Formula & Symmetry & System & Theory & Remark & Result & experiment \\
\hline
Ti3MgC & Pm-3m & on the lattice of Ti3AlC & HSE06 & - & density of states within about 0.2 eV of the Fermi energy 0.370 states/eV per atom & - \\
B2 MnPd & Pm-3m, cubic & +1% (110) biaxial strain & r²SCAN & not the ground state & density of states within about 0.2 eV of the Fermi energy 0.503 states/eV per atom; spin polarization near E_F -44.77 %; largest atomic spin magnetic moment 4.246 μB; E_strain 1.006 meV atom⁻¹; mean in-plane normal stress in the tension-positive convention 1.506 GPa & unstrained MnPd (CuAuI type, P4/mmm): ordered moment = 4.4 μB (for Mn, 298 K, neutron diffraction) \\
CaPd3ZnAl & P2/m, monoclinic & at the lattice parameters of CaNi3ZnAl & r²SCAN & - & density of states within about 0.2 eV of the Fermi energy 0.357 states/eV per atom & - \\
CaLa2Cu & P4/mmm & - & LDA & - & density of states within about 0.2 eV of the Fermi energy 1.277 states/eV per atom & - \\
Ti2Ge & I4/mcm, tetragonal & - & vdW-DF2 & - & density of states within about 0.2 eV of the Fermi energy 0.621 states/eV per atom; E − E(P-62m) 77.37 meV atom⁻¹ & - \\
V5Ru & Cmmm, orthorhombic & - & r²SCAN & - & density of states within about 0.2 eV of the Fermi energy 0.969 states/eV per atom & - \\
SnIn2Te4 & R-3m, rhombohedral & - & MGGAC & - & density of states within about 0.2 eV of the Fermi energy 0.190 states/eV per atom & - \\
Sr2Mg2SiGe & P4mm & -2.25% uniaxial strain along [110] & TM & - & density of states within about 0.2 eV of the Fermi energy 0.110 states/eV per atom; E_strain 3.118 meV atom⁻¹; uniaxial stress σ (positive in tension) -2.044 GPa & - \\
In2Ga2N3As & Pmm2, orthorhombic & +1.2% (010) biaxial strain & MS2 & - & density of states within about 0.2 eV of the Fermi energy 0.104 states/eV per atom & - \\
Ga2AlP2Bi & Imm2, orthorhombic & - & BEEF-vdW & - & density of states within about 0.2 eV of the Fermi energy 0.024 states/eV per atom & - \\
SrCuGe3 & I4mm & - & SOGGA & - & density of states within about 0.2 eV of the Fermi energy 0.228 states/eV per atom & - \\
C54-TiSi2 & - & - & r²SCAN & - & density of states within about 0.2 eV of the Fermi energy 0.344 states/eV per atom; unscreened plasma energy averaged over polarisation directions 5.303 eV; ⟨ρλ⟩ (orientational average) 12.22 10⁻¹⁶ Ω m² & plasma energy = 4.2 eV (Drude fit to optical constants) \\
SrCd2Ge2 & I4/mmm & - & PBEsol & - & density of states within about 0.2 eV of the Fermi energy 0.411 states/eV per atom; unscreened plasma energy averaged over polarisation directions 4.508 eV; bare in-plane plasma frequency ω_p,ab 3.979 eV; intraband plasma frequency ω_p (E ∥ c) 5.413 eV; ⟨ρλ⟩ (orientational average) 16.67 10⁻¹⁶ Ω m²; in-plane ρλ product 22.65 10⁻¹⁶ Ω m² & - \\
NbMo2Se2Te4 & P3m1, trigonal & - & rVV10 & - & density of states within about 0.2 eV of the Fermi energy 0.569 states/eV per atom & - \\
MgSr2Al7 & P-4m2, tetragonal & - & r²SCAN+D3(BJ)-ATM & doubtful & density of states within about 0.2 eV of the Fermi energy 0.233 states/eV per atom & - \\
SrAg & Pm-3m, cubic & - & r²SCAN+D3(BJ)+SOC & - & density of states within about 0.2 eV of the Fermi energy 0.749 states/eV per atom; mean Fermi velocity ⟨v_F⟩ 6.391 10⁵ m/s & - \\
HfW2VC4 & P4/mmm, tetragonal & at the lattice parameters of HfTa2VC4 & HSE06 & - & density of states within about 0.2 eV of the Fermi energy 0.355 states/eV per atom & - \\
B19 MoRh & - & - & optB88-vdW & - & density of states within about 0.2 eV of the Fermi energy 0.835 states/eV per atom; mean Fermi velocity ⟨v_F⟩ 4.907 10⁵ m/s & - \\
In4BiSb3 & I4mm, tetragonal & P = 1 GPa & r²SCAN & - & density of states within about 0.2 eV of the Fermi energy 0.285 states/eV per atom & - \\
L10 TaIr & - & - & LDA & - & density of states within about 0.2 eV of the Fermi energy 0.701 states/eV per atom; mean Fermi velocity ⟨v_F⟩ 6.674 10⁵ m/s; shear modulus (VRH average) 125.7 GPa; Hill-averaged Young's modulus 333.9 GPa; elastic tensor component C11 518.3 GPa; elastic tensor component C12 178.9 GPa & - \\
La4Zn3Ga & R-3m, rhombohedral & - & HSE06 & - & density of states within about 0.2 eV of the Fermi energy 0.882 states/eV per atom & - \\
Ti2RuSi2 & Immm, orthorhombic & biaxially strained by +1.6% in the (001) plane, cell otherwise fixed & TM & - & density of states within about 0.2 eV of the Fermi energy 0.704 states/eV per atom; E_strain 10.90 meV atom⁻¹; mean in-plane normal stress in the tension-positive convention 7.678 GPa & - \\
MoGeC2 & P3m1, trigonal & at the lattice parameters of MoSiC2 & MS1 & - & density of states within about 0.2 eV of the Fermi energy 0.382 states/eV per atom & - \\
Hf4ZnGeC2 & P-6m2, hexagonal & - & v2-sregTM & doubtful: the average over energy may be far from the value at the Fermi level itself, and can even change the other way & density of states within about 0.2 eV of the Fermi energy 0.418 states/eV per atom & - \\